First-principles data

formula & symmetry & case & theory & result & expt. \\
\hline
cubic InAu2Lu & Fm-3m & - & linear response in PBEsol & electron-phonon coupling λ 0.62 & - \\
tetragonal TlNa7Se2 & I4/mmm & - & r²SCAN+rVV10 & formation energy -0.76 eV per atom & - \\
orthorhombic PbSr3O4 & Fmm2 & start: r²SCAN & G₀W₀@r²SCAN & least direct gap by G0W0 from r2SCAN 3.94 eV; excess of the least direct gap over the band gap by G0W0 from r2SCAN 0.01 eV & - \\
rhombohedral La3CaON3 & R3m & - & G₀W₀@r²SCAN & least direct gap by G0W0 from r2SCAN 2.15 eV; excess of the least direct gap over the band gap by G0W0 from r2SCAN 0.02 eV & - \\
hexagonal AgRb2I3 & P-62m & - & r²SCAN, static, by perturbation theory & powder's static d 1.31 pm/V; largest static d for like polarisations 1.90 pm/V & - \\
rhombohedral ordered KScSe1.5S0.5 & R3m & - & r²SCAN+rVV10 & mass of the electrons' large polaron 1.044 mₑ; Fröhlich coupling α of the electrons 1.74; binding of the electrons' large polaron 62.7 meV; Fröhlich coupling α of the holes 1.70; binding of the holes' large polaron 59.8 meV; mean energy of the longitudinal polar phonons 35 meV & - \\
triclinic ZnCa2Si3N6 & P1 & - & PBE & volume 11.9 Å³ per atom & - \\
Mg2Ir3Si & P63/mmc & - & r2SCAN & volume 15.3 Å³ per atom & - \\
cubic LiBaH3 (lithium barium hydride) & Pm-3m & - & r²SCAN+rVV10 & density 3.88 g/cm³; energy above competing phases -65 meV/atom; cohesive energy 2.82 eV/atom & density = 3.756 g/cm³ (perovskite, X-ray powder diffraction) \\
cubic SnBiBa2O6 & Fm-3m & - & r2SCAN & width of the clear window above the lowest plasmon 1.66 eV; width of the hyperbolic range of photon energy 0.00 eV; chroma C* 6; lightness L* 40; redness a* 0.00; yellowness b* -6 & - \\
orthorhombic Cu2Y & Imma & - & r2SCAN & net magnetic moment 0.00 μB per atom & - \\
MgMo2Pt & F-43m & - & r²SCAN, for the best-conducting or the mean polarisation & energy of the lowest plasmon for the best-conducting or the mean polarisation 13.08 eV & - \\
trigonal MgSb2O6 (magnesium antimonate) & P312 & - & HSE06 & volume 10.7 Å³ per atom & MgSb2O6 (P42/mnm): volume = 10.97 Å³/atom (diffraction) \\
Sc3Ni2PtBi3 & I-4m2 & - & HSE06 & calculated least direct gap 0.31 eV & - \\
trigonal AgPd2H2 & P3m1 & - & r2SCAN & formation energy -0.09 eV per atom & - \\
trigonal Nb2NaPTe2 & P-3m1 & - & PBE & formation energy -0.68 eV per atom & - \\